With DFT (r2SCAN), we obtain for cubic HfNbC2 (hafnium niobium carbide) (space group Fd-3m) a DOS within ~0.4 eV of EF of 0.288 states/eV per atom.
Calculations on orthorhombic SnS (tin sulfide) (space group Pnma) with DFT (PBEsol) yield a cell volume per atom of 23.4 Å3/atom. Measurements on it find a volume of 24.19 Å³/atom (diffraction).
With DFT (r2SCAN), we obtain for monoclinic TiSiN2O (space group P21) (+3% (001) biaxial strain) a lattice parameter along the a axis of 5.753 Å, a unit cell dimension b of 5.171 Å, a unit-cell parameter c of 5.533 Å, a crystal density of 2.752 g/cm3, a mean nearest-neighbor separation of 1.721 Å and a minimum distance from Si to its nearest neighbors of 1.642 Å.
With PET-OMat-S (machine-learned potential), we obtain for trigonal Si3GeSn2 (space group P3m1) a bulk modulus B0 of 54 GPa.
Calculations on corundum-type Ti2O3 (space group R-3c) (+1.5% uniaxial strain along [0001], other dimensions held) with DFT (PBEsol) yield an E_strain of 2.199 meV per atom and a uniaxial stress (+ tensile, − compressive) of 4.875 GPa.
Calculations on rhombohedral Pb5P (lead phosphide) (space group R32) with DFT (PBEsol) yield a DOS within ~0.2 eV of EF of 0.524 states/eV per atom.
With CHGNet 0.3.0 (machine-learned potential), we obtain for C (space group Cmcm) a cell volume per atom of 6.2 Å3/atom. Measurements on C (Fd-3m) find a volume of 5.67 Å³/atom (diffraction).
Calculations on orthorhombic WPbO4 (tungsten lead oxide) (space group Pnna) with DFT (PBEsol) yield a formation energy of -1.95 eV/atom. In experiments on WPbO4 (I41/a), the formation enthalpy is -1121 kJ/mol (298 K).
With DFT (PBEsol), we obtain for tetragonal ordered Si0.5Ge0.5 (space group I-4m2) a DOS within ~0.2 eV of EF of 0.375 states/eV per atom and an avg. Fermi velocity vF of 13.13 10⁵ m/s.
Calculations on rock-salt HfN (space group Fm-3m) (ε_[001] = -1%, uniaxial) with DFT (PBE) yield a crystal density of 13.81 g/cm3, a mean nearest-neighbor separation of 2.245 Å, a minimum distance from Hf to its nearest neighbors of 2.245 Å, a longest center-to-vertex distance in the Hf coordination polyhedron of 2.271 Å and a mean ε_trans of 0.162 %. In the lab, unstrained HfN (cubic, Fm-3m) shows a density of 13.7 g/cm³ (approximate).
With DFT (LDA), we obtain for In2NP (space group P-6m2) (remark: doubtful) a DOS within ~0.2 eV of EF of 0.247 states/eV per atom.
With SevenNet-0 (machine-learned potential), we obtain for trigonal FeCo4Ni intermetallic (space group P3m1) a Hill shear modulus of 61.53 GPa, a Hill Young's modulus EH of 159.5 GPa, a C11 of 201.8 GPa, a C12 of 95.96 GPa, a C13 of 71.21 GPa and a C33 of 304.8 GPa.